mBJ predicts that As1 Be1 Na1 (No. 194) (+2% biaxial strain in the (10-10) plane, other dimensions held) has a computed minimum vertical band gap of 2.530 eV.
PET-MAD-S 1.6 (machine-learned potential) gives Cu1 Hg2 In1 S4 (No. 8) an enthalpy of formation of -0.42 eV per atom.
DFT-PBEsol gives Cr3Ge (Pm-3n) (-4.5% biaxial strain in the (111) plane, other dimensions held) an E_strain of 103.1 meV/atom and a half-trace of the in-plane stress tensor (compression negative) of -33.97 GPa.
r2SCAN+SOC predicts that C4 Hf1 Ti5 (No. 156) (at 8 GPa) has an average volume per atom of 12.1 Å³ per atom.
DFT-PBEsol gives O2 Pb8 S3 Se1 Te2 (No. 25) a computed bandgap energy of 0.00 eV.
DFT-r2SCAN gives Ge2SnS2Te (P3m1) a theoretical density of 5.055 g/cm3, a ⟨dNN⟩ of 2.682 Å, a lattice parameter a of 4.002 Å, a c lattice constant of 10.79 Å and an avg. NN distance at the Ge site (6 neighbors) of 2.890 Å.
DFT-r2SCAN gives 4Hc-tantalum(IV) selenide a N(E) within ~0.4 eV of EF of 0.635 states/eV per atom.
DFT-HSE06 predicts that Ag3 Cu1 Sr4 Zn2 (No. 8) (-1% biaxial strain in the (001) plane) (remark: doubtful) has a N(E) within ~0.2 eV of EF of 0.448 states/eV per atom.
PET-MAD-S 1.6 (machine-learned potential) predicts that Au3 Na1 Te4 Zr1 (No. 111) has an average volume per atom of 30.9 Å³ per atom.
r2SCAN+D3(BJ) gives carbon disulphide (No. 136) a lowest q = 0 optical phonon frequency ν_opt (minus sign if imaginary) of 53.71 cm⁻¹.
DFT-r2SCAN predicts that Li1 O4 Sc1 Zn2 (No. 40) has a CBM effective mass of 0.43 m_e.
TASK gives Co1 Nb6 (No. 139) a N(E) within ~0.2 eV of EF of 0.975 states/eV per atom.
mBEEF gives C7H8N4Te (No. 4) (remark: doubtful) a CBM effective mass of 5.85 m_e.
DFT-PBEsol predicts that BaTeCl6 (C2) has an enthalpy of formation of -1.38 eV per atom.
Measurements on unstrained SiO2 (P212121) find a volume of 15.57 Å³/atom (diffraction). DFT-PBEsol gives silicon dioxide (No. 19) (+0.5% biaxial strain in the (001) plane) an average volume per atom of 15.1 Å³ per atom.
DFT-HSE06 gives Ir2AlGa (Fm-3m) a N(E) within ~0.2 eV of EF of 0.165 states/eV per atom and a mean magnitude of the group velocity on the Fermi surface of 6.302 10⁵ m/s.
WC predicts that Ti4IrNi3 (R-3m) (+1.6% biaxial strain in the (0001) plane) has a computed bandgap energy of 0.00 eV.
DFT-PBEsol predicts that Cd1 O10 V4 (No. 38) has an average volume per atom of 14.7 Å³ per atom.
DFT-PBEsol gives Ga1 Pt4 Y4 (No. 12) a bulk modulus of 114 GPa.
PET-OMat-S (machine-learned potential) gives Li2 Mg1 S2 Si1 Te2 (No. 5) an enthalpy of formation of -0.88 eV per atom.
WC gives A15 Nb3In a N(E) within ~0.2 eV of EF of 1.613 states/eV per atom.
DFT-PBEsol gives Co5CuTi6 (Cmmm) a theoretical density of 6.927 g/cm3, a ⟨dNN⟩ of 2.541 Å, a lattice parameter a of 4.166 Å, a b of 12.51 Å, a c lattice constant of 5.939 Å and an avg. NN distance at the Ti site (14 neighbors) of 2.728 Å.
DFT-PBEsol gives Co1 Hf3 Ni2 Si3 (No. 156) (+3% uniaxial strain along [0001]) an average volume per atom of 16.1 Å³ per atom.
WC gives Ir2 Li1 Sc4 (No. 166) a N(E) within ~0.2 eV of EF of 0.882 states/eV per atom.
PET-OMat-S (machine-learned potential) gives Ga5AlP4As2 (Cm) a bulk modulus of 71 GPa.
DFT-PBEsol gives Ge2MnReO6 (Fm-3m) (remark: doubtful) an average volume per atom of 11.2 Å³ per atom.
DFT-r2SCAN predicts that Co2 In3 Ni1 (No. 123) has a N(E) within ~0.4 eV of EF of 0.571 states/eV per atom, a spin polarisation of the electronic states near the Fermi level of -29.51 % and a largest on-site spin moment of 1.028 μB.
PET-OMAD-S (machine-learned potential) gives In1 N4 Ti1 Zr4 (No. 8) an enthalpy of formation of -1.05 eV per atom.
TASK predicts that Na2 Se3 Si1 (No. 36) (+1% biaxial strain in the (001) plane) has a computed bandgap energy of 3.69 eV.
DFT (LDA) predicts that Pb8S5Se3 (C2/m) (C2/m order with 46% unlike pairs) has a computed minimum vertical band gap of 0.339 eV.
DFT-HSE06 gives Ba4 S1 Sb2 (No. 139) a computed bandgap energy of 1.20 eV.
DFT (LDA) gives F2 H2 Sn1 (No. 15) (at 2 GPa) a computed bandgap energy of 4.55 eV.